First-principles data

Q: What does HSE give for NbZrCGe (space group P-6m2, No. 187)?
A: The ΔEf is -0.79 eV atom⁻¹.

Q: What does LDA give for Ga2Te5 (space group Cmc21, No. 36) (remark: doubtful: it includes the strain energy of another functional's geometry)?
A: The ΔEf is -0.18 eV atom⁻¹.

Q: What does PET-MAD-S 1.6 (machine-learned potential) give for CaHgF4 (space group P4/mmm, No. 123) (superlattice, 1/1 stacking)?
A: The ΔEf is -2.95 eV atom⁻¹.

Task: estimate the GGA-PBEsol result for Cd5S2Se3 (space group Imm2, No. 44).
Answer: ΔEf -0.60 eV atom⁻¹

Task: estimate the r²SCAN result for In5Ga2Sb3As4 (space group R3m, No. 160).
Answer: ΔEf -0.29 eV atom⁻¹

Task: estimate the PBEsol+D3 result for NaLi3Se2 (space group P-4m2, No. 115).
Answer: ΔEf -1.23 eV atom⁻¹

Q: What does BEEF-vdW give for BaPdBi2O6 (space group R3, No. 146)?
A: The ΔEf is -1.31 eV atom⁻¹.

Task: estimate the BLYP result for YCu2Zn3 (space group P6/mmm, No. 191).
Answer: ΔEf -0.41 eV atom⁻¹

Task: estimate the GGA-PBEsol result for Cs2PoCl6 (space group Fm-3m, No. 225).
Answer: ΔEf -1.46 eV atom⁻¹

Q: What does r2SCAN+rVV10 give for MgHg3Te4 (space group P-43m)?
A: The ΔEf is -0.36 eV atom⁻¹.

Q: What does AM05 give for AlSb (space group Pa-3, No. 205)?
A: The ΔEf is 0.01 eV atom⁻¹.
In experiments on AlSb (F-43m), the formation enthalpy is -50.2 kJ/mol.

Task: estimate the r²SCAN result for MgAl2S4 (space group P-42m).
Answer: ΔEf -1.40 eV atom⁻¹

Q: What does GGA-PBEsol give for TaPd2 (space group I4/mmm, No. 139)?
A: The ΔEf is -0.47 eV atom⁻¹.

Q: What does LDA give for IrZnCuGa (space group F-43m, No. 216)?
A: The ΔEf is -0.10 eV atom⁻¹.

Task: estimate the LDA result for AgHg2InS4 (space group I-42m, No. 121).
Answer: ΔEf -0.37 eV atom⁻¹

Task: estimate the HSE result for Sr3Ca3Ga4As8 (space group C2, No. 5).
Answer: ΔEf -0.98 eV atom⁻¹

Task: estimate the PET-OMat-S (machine-learned potential) result for TiRhPtAl (space group I-4m2).
Answer: ΔEf -0.99 eV atom⁻¹

Q: What does PBEsol+SOC give for YTa2Si2C (space group P4/mmm, No. 123)?
A: The ΔEf is -0.59 eV atom⁻¹.

Q: What does HSE give for BaMgPtO3 (space group C2/m)?
A: The ΔEf is -1.81 eV atom⁻¹.

Q: What does r2SCAN-L give for NbRh2Cu (space group Fm-3m)?
A: The ΔEf is -0.37 eV atom⁻¹.

Task: estimate the SevenNet-l3i5 (machine-learned potential) result for LaTiPd2Zn (space group I-4m2, No. 119).
Answer: ΔEf -0.62 eV atom⁻¹

Task: estimate the GGA-PBEsol result for Ga3Sb2As (space group P-1).
Answer: ΔEf -0.09 eV atom⁻¹

Q: What does SOGGA give for Ta2Ge (space group I4/mmm)?
A: The ΔEf is -0.24 eV atom⁻¹.

Q: What does PET-OMAD-S (machine-learned potential) give for TiAu2Sn (space group P4/mmm, No. 123)?
A: The ΔEf is -0.30 eV atom⁻¹.

Q: What does LDA give for Sc4Ge2Br3Cl (space group Cm, No. 8) (remark: doubtful: it includes the strain energy of another functional's geometry)?
A: The ΔEf is -1.60 eV atom⁻¹.

Q: What does GGA-PBEsol give for ScCuSeTe (space group R-3m)?
A: The ΔEf is -0.88 eV atom⁻¹.

Task: estimate the RPA@r2SCAN result for orthorhombic SiS2 (space group Ibam).
Answer: ΔEf -0.87 eV atom⁻¹
Experiment gives it a formation enthalpy of -250.6 kJ/mol, or -0.8658 eV/atom (298 K).

Q: What does GGA-PBEsol give for Ag2Cu2InSn (space group I4mm)?
A: The ΔEf is 0.04 eV atom⁻¹.

Q: What does PET-OMat-S (machine-learned potential) give for TiRu (space group Pnma, No. 62)?
A: The ΔEf is -0.41 eV atom⁻¹.
Experiment gives TiRu (Pm-3m) a formation enthalpy of -154 kJ/mol (calorimetry).

Task: estimate the r²SCAN result for MoPt2S6 (space group C2/m, No. 12) (remark: doubtful: it includes the strain energy of another functional's geometry).
Answer: ΔEf -0.47 eV atom⁻¹

Task: estimate the r2SCAN+SOC result for Ca2ZnTe3 (space group P6322, No. 182).
Answer: ΔEf -1.24 eV atom⁻¹

Q: What does r²SCAN give for Ga4AsSb3 (space group Pmm2, No. 25)?
A: The ΔEf is -0.27 eV atom⁻¹.